DFT results

Crystal, Space group, Case, Theory, Remark, Result, measured
Co4Ni2Al3In3, I4/mmm, -, hybrid DFT (HSE06), doubtful, energy of formation -0.23 eV per atom, -
CdZn3Te4, #115, +0.8% biaxial strain in the (001) plane, SevenNet-0 (machine-learned potential), -, "energy relative to the unstrained cell 0.507 meV/atom; mean in-plane stress, positive in tension 0.321 GPa", -
La3LuAu4O4, #107, -, r²SCAN+D3(BJ), doubtful: the gap is so narrow that the bands may be inverted, hole mass (harmonic mean over directions) 0.298 m_e, -
Ba2RuRhGe2, #115, -, BEEF-vdW, -, lowest optical phonon at the zone centre (negative if imaginary) 68.29 cm⁻¹, -
orthorhombic SiS2, -, +3.6% shear strain between [100] and [010], rev-vdW-DF2, -, energy relative to the unstrained cell 1.189 meV/atom; shear stress 0.438 GPa, -
AlGaV2O8, #8, -, HSE12, -, calculated band gap 4.46 eV, -
Ni3In, Pm-3m, +1% uniaxial strain along [110], r²SCAN-L, -, density of states within about 0.2 eV of the Fermi level 0.821 states/eV per atom; mean Fermi velocity 2.675 10⁵ m/s; spin polarisation near the Fermi level -62.60 %; largest spin moment on one atom 0.302 μB, -
Ag2PbTe3, Imm2, -, DFT (PBEsol), -, lowest optical phonon at the zone centre (negative if imaginary) 24.63 cm⁻¹, -
MgTl2S4, #166, on the lattice of MgTl2Se4, HSE06+D3(BJ), -, calculated smallest direct gap 1.201 eV, -
RbHgScF6, P312, -2.4% uniaxial strain along [11-20], hybrid DFT (HSE06), -, calculated band gap 5.41 eV, -
Ta2Nb2Mo3Pt, #47, -, HSEsol, -, transverse speed of sound in a polycrystal 2.850 km/s; elastic Debye temperature 375.6 K, -
Rh2PdAl, #139, -, DFT (PBEsol), -, volume 13.8 Å³ per atom, -
Ta3In, P63/mmc, -, PET-OMAD-S (machine-learned potential), -, volume 18.3 Å³ per atom, -
NbCu, #123, -, hybrid DFT (HSE06), -, calculated band gap 0.00 eV, -
Sn4HfS4Se6, P3m1, on the lattice of Sn4GeS4Se6, r²SCAN+D3(BJ), -, mean distance to the nearest neighbour 2.624 Å; mean distance from the Hf site to its 6 nearest neighbours 2.609 Å, -
Ti2MoNi, #225, -, DFT (PBEsol), without LO-TO splitting, top optical phonon 269 cm⁻¹, -
BaSr3O4, Pm-3m, -1% biaxial strain in the (001) plane, HISS, -, volume 17.8 Å³ per atom, -
LaCuAl3, #107, -, DFT (LDA), -, density of states within about 0.2 eV of the Fermi level 0.271 states/eV per atom, -
ScOBr, #12, -, rVV10, -, calculated band gap 3.07 eV, -
InBSb2, #115, +1% uniaxial strain along [100], DFT (PBEsol), -, volume 25.4 Å³ per atom, -
KTlPb2Cl6, R3, +2% biaxial strain in the (10-10) plane, hybrid DFT (HSE06), -, calculated band gap 3.86 eV, -
RbCdIrBr6, #149, -, LAK, -, calculated band gap 2.48 eV, -
SnZnSe2, #186, -, r²SCAN+rVV10, -, energy of formation -0.49 eV per atom, -
alpha-CdP2, -, -1% uniaxial strain along [010], DFT (r2SCAN), -, lowest optical phonon at the zone centre (negative if imaginary) 57.62 cm⁻¹; mean electronic relative permittivity 8.764; long-wavelength refractive index (mean over directions) 2.960, "unstrained CdP2 (P43212): refractive index = 3.422 (single crystal, at 632.8 nm, in the basal plane, 293 K); unstrained CdP2 (tetragonal): electronic permittivity = 7.7 (single crystal, along c, 300 K, infrared reflectivity oscillator fit)"